{"compound": "orthorhombic ordered In₀.₂Ga₀.₈N", "space_group": "Imm2", "method": "GW (G0W0@r2SCAN)", "computed largest Eg near the Fermi energy [eV]": 2.053, "computed highest occupied to lowest unoccupied eigenvalue gap [eV]": 2.053, "measured": "In0.2Ga0.8N (alloy, P63mc): band gap = 2.58 eV (film, 51 nm, band-edge photoluminescence peak)"}
{"compound": "tetragonal Na₂PdH₄", "space_group": "I4/mmm", "system": "neutral Na vacancy, 28-atom cell", "method": "r²SCAN", "computed largest Eg near the Fermi energy [eV]": 2.573, "computed highest occupied to lowest unoccupied eigenvalue gap [eV]": 0.000}